Simulation summary

Q: What does r2SCAN meta-GGA give for monoclinic ZrTi2Ni4As4 (space group Pm)?
A: The electrons per atom (filled shells, As 4s) is 1.6, the band centre from the Fermi level (filled shells, As 4s) is -12.29 eV, the electrons per atom (filled shells, As 4p) is 3.9 and the band centre from the Fermi level (filled shells, As 4p) is -4.50 eV.

Q: What does r²SCAN+rVV10 give for C14H12N2O10Zn (space group P21/c)?
A: The electrons per atom (filled shells, C 2p) is 2.5, the band centre from the valence band top (filled shells, C 2p) is -5.34 eV, the electrons per atom (filled shells, O 2p) is 4.8 and the band centre from the valence band top (filled shells, O 2p) is -3.53 eV.

Q: What does HSE06 hybrid DFT give for Ca2Fe2O5 (space group Fmmm)?
A: The calculated band gap is 2.99 eV.

Q: What does r2SCAN meta-GGA give for monoclinic Ba2Ca3Si4 (space group C2/m)?
A: The resistivity times mean free path along worst axis is 257 ×10⁻¹⁶ Ω m² and the spin polarisation of current is 5 %.

Q: What does HSE06 hybrid DFT give for RbSeO2Cl (space group P21/m)?
A: The calculated band gap is 3.09 eV.

Q: What does r²SCAN+rVV10 give for monoclinic C5H14AsNO4 (space group P2_1)?
A: The volume is 8.3 Å³/atom.
In the lab, it shows a volume of 9.00 Å³/atom (293 K, diffraction).

Q: What does r2SCAN meta-GGA give for orthorhombic Ag4(SeO4)I2 (space group Pna2_1)?
A: The mean Bader basin volume (Ag) is 20.2 Å³, the mean Bader basin volume (Se) is 8.4 Å³, the mean Bader basin volume (I) is 35.9 Å³ and the mean Bader basin volume (O) is 14.8 Å³.

Task: estimate the r2SCAN meta-GGA result for orthorhombic Ta13W3 (space group Amm2).
Answer: states at Fermi level with spin-orbit coupling 1.09 per eV per atom and cohesive energy with spin-orbit coupling 7.56 eV/atom